First-principles data

Calculations on rock salt MgPo with HSEsol yield an E<sub>f</sub> of -0.73 eV/atom.
Calculations on Mg<sub>3</sub>(O<sub>2</sub>)<sub>4</sub> (R-3m, #166) with DFT (r2SCAN) yield an E<sub>f</sub> of -1.39 eV/atom.
With DFT (r2SCAN), we obtain for HfZr<sub>2</sub>O<sub>6</sub> (C2/c, #15) an E<sub>f</sub> of -3.73 eV/atom.
With DFT-PBE, we obtain for AlOI (Pca2<sub>1</sub>, #29) an E<sub>f</sub> of -1.90 eV/atom.
Calculations on LiGdF<sub>4</sub> (I4<sub>1</sub>/a, #88) with DFT (r2SCAN) yield an E<sub>f</sub> of -4.00 eV/atom.
Calculations on RbAu<sub>2</sub>NbTe<sub>4</sub> (P2, #3) with hybrid DFT (HSE06) yield an E<sub>f</sub> of -0.56 eV/atom.
Calculations on SbI<sub>3</sub> (Pnma, #62) with r2SCAN+rVV10 yield an E<sub>f</sub> of -0.33 eV/atom. As measured, SbI3 (R-3) has a formation enthalpy of -100.4 kJ/mol (298 K).
Calculations on Rb<sub>2</sub>KIrO<sub>6</sub> (I4/m, #87) with DFT (r2SCAN) yield an E<sub>f</sub> of -1.11 eV/atom.
With r2SCAN+D4, we obtain for P<sub>2</sub>NH<sub>2</sub>S<sub>3</sub> (P1, #1) an E<sub>f</sub> of -0.28 eV/atom.
With DFT (r2SCAN), we obtain for Li2FeCl4 (Imma) an E<sub>f</sub> of -1.66 eV/atom.
With DFT (r2SCAN), we obtain for CsPt<sub>2</sub>Ga<sub>2</sub> (I4/mmm, #139) an E<sub>f</sub> of -0.41 eV/atom.
Calculations on K2MgC4 (P42/nnm) with DFT (r2SCAN) yield an E<sub>f</sub> of 0.19 eV/atom.
With r2SCAN+U, we obtain for RaFeF<sub>6</sub> (C2/m, #12) an E<sub>f</sub> of -2.96 eV/atom.
Calculations on HfRu2Si2 (I4/mmm) with DFT (r2SCAN) yield an E<sub>f</sub> of -0.78 eV/atom.
With DFT (r2SCAN), we obtain for PaO (Fm-3m, #225) an E<sub>f</sub> of -2.57 eV/atom.
Calculations on V5Co4Ge4 (P-43m) with DFT (r2SCAN) yield an E<sub>f</sub> of -0.27 eV/atom.
With DFT (r2SCAN), we obtain for RbAlAsH (P3m1, #156) an E<sub>f</sub> of -0.58 eV/atom.
With DFT (r2SCAN), we obtain for Na<sub>2</sub>CoS<sub>2</sub> (Ibam, #72) an E<sub>f</sub> of -0.98 eV/atom.
With DFT (r2SCAN), we obtain for LaAgAl (Pnma, #62) an E<sub>f</sub> of -0.40 eV/atom.
With DFT-PBE, we obtain for B32 NaTl an E<sub>f</sub> of -0.12 eV/atom. Experiment gives NaTl (Fd-3m) a formation enthalpy of -9 kcal/mol (298 K).
With DFT (r2SCAN), we obtain for Hf<sub>3</sub>Ni<sub>3</sub>Zn<sub>3</sub>H<sub>2</sub> (P-62m, #189) an E<sub>f</sub> of -0.43 eV/atom.
Calculations on CsGaSe<sub>3</sub> (P2<sub>1</sub>/c, #14) with DFT (r2SCAN) yield an E<sub>f</sub> of -0.94 eV/atom.
With r2SCAN+U, we obtain for Na5Co2F12 (P-1) an E<sub>f</sub> of -2.56 eV/atom.
Calculations on K<sub>2</sub>SbAs<sub>3</sub>Te<sub>2</sub> (P-1, #2) with r2SCAN+rVV10 yield an E<sub>f</sub> of -0.51 eV/atom.